DFT results

Within r²SCAN+rVV10, orthorhombic Sr5Bi6NiO12Br6 (Amm2) is found to have a formation energy per atom of -1.99 eV per atom. Within r²SCAN+rVV10, monoclinic YScHfSe5 (C2/m) is found to have a formation energy per atom of -1.83 eV per atom. Within r2SCAN, rhombohedral YCuMgO3 (R3m) is found to have a net spin moment of 0.00 μB/atom. Experimentally, TeO2 (P43212) has a highest zone-centre phonon of 786 cm⁻¹ (single crystal, 85 K, Raman scattering). Within a learned potential, harmonic, on a structure that the potential relaxed and DFT didn't, monoclinic TeO2 (P21/c) is found to have a minimum optical mode frequency at Γ from a machine-learning force field (MLFF, imaginary modes negative) of 58 cm-1, a MLIP highest zone-center phonon frequency without the non-analytical correction of 755 cm-1, a minimum phonon frequency over cell-doubling q-points with a machine-learned interatomic potential (negative values denote imaginary frequencies) of 25 cm-1, a phonon ω_max (MLIP) of 827 cm-1, a ⟨ωph⟩ (ML potential) of 340 cm-1 and an upper-to-lower edge frequency ratio of the lowest phonon band gap (machine-learning potential, 1 if no gap) of 1.15. Within r2SCAN, tetragonal Na2Mg3Pb2 (P-42c) is found to have a mass per unit volume of 4.92 g/cm³, an energy above the convex hull of competing phases of 23 meV/atom, a cohesive energy per atom of 2.05 eV per atom and an electronic DOS g(EF) of 0.06 per eV per atom. the (100) cubic KCuNiF6 surface (F-43m) was studied in r²SCAN+U, where its E_surf equals 0.81 J m-2. Within r²SCAN+rVV10, monoclinic ZnB4Sb3 (P2) is found to have a mass per unit volume of 5.65 g/cm³, an energy above the convex hull of competing phases of 39 meV/atom, a cohesive energy per atom of 4.39 eV per atom and an electronic DOS g(EF) of 0.10 per eV per atom. Within r2SCAN, orthorhombic Ca3RuO5 (Pbcm) is found to have a formation energy per atom of -2.44 eV per atom. Within r2SCAN, triclinic NiZrWN4 (P1) is found to have a mass per unit volume of 7.62 g/cm³ and a cohesive energy per atom of 6.07 eV per atom. orthorhombic Na2TeI6 (Fddd) was studied in HSE06, where its calculated band gap equals 2.39 eV. tetragonal GaBAs2 (I-42d) was studied in r²SCAN+rVV10, where its formation energy per atom equals -0.18 eV per atom. Within r2SCAN, the (103) tetragonal NiPd2 surface (I4/mmm) is found to have an E_surf of 1.55 J m-2. Ga3WN5 (Pc) was studied in r²SCAN+rVV10, where its calculated band gap equals 0.62 eV. orthorhombic CaB2H8 (Fddd) was studied in HSE06, where its calculated band gap equals 4.38 eV. Within r2SCAN, trigonal VPt2Al3 (P-3m1) is found to have a formation energy per atom of -0.92 eV per atom. Be2TiO4 (C2/c) was studied in HSE06, where its calculated band gap equals 4.32 eV. Within r2SCAN, tetragonal ZrCoRh2 (I4/mmm) is found to have a mean atomic volume of 15.2 Å^3/atom. Within r2SCAN, orthorhombic Ti4O3N2 (Pmmn) is found to have a mean atomic volume of 10.1 Å^3/atom. MgGeO2(OH)2 (P21) was studied in HSE06+D3, where its calculated minimum direct energy gap equals 5.38 eV, its mass per unit volume equals 4.39 g/cm³ and its energy above the convex hull of competing phases equals 42 meV/atom. Within PBEsol, Mo3Mn3C (Fd-3m) is found to have a formation energy per atom of -0.12 eV per atom. Within r2SCAN, SrVO3F (Pnma) is found to have a mean atomic volume of 13.5 Å^3/atom. In experiments on MnB (Cmcm), the saturation moment per atom is 0.77 μB (10 K, vibrating-sample magnetometry). Within r2SCAN, CrB-type MnB is found to have a net spin moment of 1.04 μB/atom. Within r2SCAN, MgW2MoN6 (P63/mmc) is found to have a mass per unit volume of 9.94 g/cm³ and a cohesive energy per atom of 5.86 eV per atom. CaFeN2 (Fdd2) (double counting: following, bands: pbesol, kelvin: 600) was studied in PBEsol+DMFT at 600 K, paramagnetic, where its Eg (DMFT, paramagnetic) equals 0.0 eV, its DMFT mass renormalization equals 2.92, its linear specific-heat coefficient γ (DMFT, per f.u.) equals 22.8 mJ/(mol K²), its DMFT persistent local moment equals 1.56 μB and its instantaneous on-site magnetic moment m_inst (DMFT) equals 2.4 μB. Within r2SCAN, monoclinic SrCuS2O6 (P21) is found to have a mass per unit volume of 3.79 g/cm³, an energy above the convex hull of competing phases of 55 meV/atom, a cohesive energy per atom of 4.66 eV per atom and an electronic DOS g(EF) of 0.08 per eV per atom. Within r²SCAN+rVV10, Be7C2N2 (P-4m2) is found to have a net spin moment of 0.00 μB/atom. Within r2SCAN, YAl(BO3)2 (P63/m) is found to have a formation energy per atom of -3.16 eV per atom. tetragonal YFe2Al2C (P4/mmm) was studied in PBEsol, where its formation energy per atom equals -0.38 eV per atom. tetragonal Li2BeSi3 (I-42d) was studied in r2SCAN, where its net spin moment equals 0.00 μB/atom. SrTiN2 (P21/c) was studied in r2SCAN, where its formation energy per atom equals -1.44 eV per atom. Within r2SCAN, rhombohedral Ta2Mo2C3 (R-3m) is found to have a modulus of rigidity of 160.7 GPa and an E-modulus of 409 GPa. As measured, ZnSnSb2 (phase not stated) has a density of 5.67 g/cm³ (298 K, X-ray). ZnSnSb2 (R3m) was studied in r²SCAN+rVV10, where its mass per unit volume equals 5.73 g/cm³, its cohesive energy per atom equals 2.74 eV per atom and its electronic DOS g(EF) equals 0.082 per eV per atom.